First-principles data

Task: estimate the PET-OMat-S (machine-learned potential) result for monoclinic CdMnS₂ (#8) (remark: without LO-TO splitting).
Answer: ω_max(Γ) 289 cm^-1

Q: What does MACE-MPA-0 (machine-learned potential) give for monoclinic AuInSn (#8) (remark: without LO-TO splitting)?
A: The ω_max(Γ) is 128 cm^-1.

Task: estimate the PET-OMAD-S (machine-learned potential) result for GeSc2SeTe3 (Imm2) (remark: without LO-TO splitting).
Answer: ω_max(Γ) 223 cm^-1

Experiment gives RbN3 (I4/mcm) a highest zone-centre phonon of 2008 cm⁻¹ (infrared).
Task: estimate the PET-OMAD-S (machine-learned potential) result for tetragonal rubidium azide (#123) (remark: without LO-TO splitting).
Answer: ω_max(Γ) 2132 cm^-1

Task: estimate the MACE-MPA-0 (machine-learned potential) result for Ca4BiAs (I4mm) (remark: without LO-TO splitting).
Answer: ω_max(Γ) 210 cm^-1

Task: estimate the PBE+D3 result for tetragonal LiBi (#123) (remark: without LO-TO splitting).
Answer: ω_max(Γ) 268 cm^-1

Task: estimate the PET-OMAD-S (machine-learned potential) result for monoclinic Cd₆Sn₂Se₇Te (#6) (remark: without LO-TO splitting).
Answer: ω_max(Γ) 154 cm^-1

Experiment gives unstrained Se (trigonal, P3121) a highest zone-centre phonon of 237 cm⁻¹ (A1 Raman).
Task: estimate the PBE+D3(BJ) result for trigonal selenium (under biaxial strain of +0.8% in the (0001) plane) (remark: without LO-TO splitting).
Answer: ω_max(Γ) 204 cm^-1

Q: What does PET-OMat-S (machine-learned potential) give for trigonal ordered Ge₀.₇₅Si₀.₂₅ (#156) ((0001) plane strained biaxially by +1.5%, remaining dimensions unchanged) (remark: without LO-TO splitting)?
A: The ω_max(Γ) is 373 cm^-1.

Q: What does GGA-PBEsol give for orthorhombic MgFeF₄ (#65) (-1.5% axial strain in the [001] direction) (remark: without LO-TO splitting)?
A: The ω_max(Γ) is 512 cm^-1.

Task: estimate the SevenNet-l3i5 (machine-learned potential) result for Ge3SSeTe (P3m1) (remark: doubtful: it relaxed to a cell whose proportions differ from the given one's by over 8%; without LO-TO splitting).
Answer: ω_max(Γ) 240 cm^-1

Task: estimate the PET-OMat-S (machine-learned potential) result for MoRuSi (F-43m) (on the lattice of MoCoSi) (remark: without LO-TO splitting).
Answer: ω_max(Γ) 386 cm^-1